Computed values

* Ni1 Ru1 Si2 [P2_1, no. 4]: DFT-LDA arithmetic mean of the Voigt and Reuss shear moduli 106.7 GPa, E_Hill 279.1 GPa, VRH Poisson's ratio 0.307, longitudinal sound velocity vl (polycrystalline) 7.101 km s⁻¹, polycrystalline transverse sound velocity 3.746 km s⁻¹, Debye temperature derived from elastic moduli 547.9 K
* rocksalt indium nitride [Fm-3m, no. 225]: AM05 arithmetic mean of the Voigt and Reuss shear moduli 102.1 GPa, E_Hill 254.4 GPa, elastic modulus C11 276.6 GPa, elastic modulus C12 112.5 GPa, elastic modulus C44 118.1 GPa, VRH Poisson's ratio 0.246
* B2 Fe1 Pd1 [Imma, no. 74]: PET-OMat-S (machine-learned potential) arithmetic mean of the Voigt and Reuss shear moduli 88.51 GPa, E_Hill 236.6 GPa
* wurtzite cadmium selenide [P6_3mc, no. 186]: DFT (PBE) arithmetic mean of the Voigt and Reuss shear moduli 14.90 GPa, E_Hill 40.30 GPa, elastic modulus C11 66.51 GPa, elastic modulus C12 37.93 GPa, elastic modulus C13 31.17 GPa [experimental value: shear modulus 15.3 GPa, Young's modulus 50 GPa, C11 74.9 GPa (wurtzite, single crystal, 298 K, adiabatic), C12 45.2 GPa (hexagonal, point group 6mm, single crystal), C13 39.26 GPa (single crystal, 300 K)]
* Co5 Fe8 Ni3 [P2/m, no. 10]: MACE-MPA-0 (machine-learned potential) (remark: doubtful: it relaxed to a cell whose proportions differ from the given one's by over 8%) arithmetic mean of the Voigt and Reuss shear moduli 74.81 GPa, E_Hill 198.4 GPa, VRH Poisson's ratio 0.326, longitudinal sound velocity vl (polycrystalline) 5.966 km s⁻¹, polycrystalline transverse sound velocity 3.031 km s⁻¹, Debye temperature derived from elastic moduli 445.6 K
* Al8Se7S [Cm]: MACE-MPA-0+D3(BJ) (machine-learned potential) arithmetic mean of the Voigt and Reuss shear moduli 18.58 GPa, E_Hill 47.10 GPa, VRH Poisson's ratio 0.267
* Ga1 N3 Sc1 Y1 [P3m1, no. 156]: PET-OMAD-S (machine-learned potential) arithmetic mean of the Voigt and Reuss shear moduli 72.03 GPa, E_Hill 191.5 GPa, elastic modulus C11 333.0 GPa, elastic modulus C12 139.0 GPa, elastic modulus C13 92.90 GPa, elastic modulus C33 364.9 GPa
* Ag1 Bi1 Li2 [Cmcm, no. 63]: PBEsol+D3 (remark: doubtful) arithmetic mean of the Voigt and Reuss shear moduli 22.40 GPa, E_Hill 56.34 GPa, VRH Poisson's ratio 0.257, longitudinal sound velocity vl (polycrystalline) 3.134 km s⁻¹, polycrystalline transverse sound velocity 1.792 km s⁻¹, Debye temperature derived from elastic moduli 219.6 K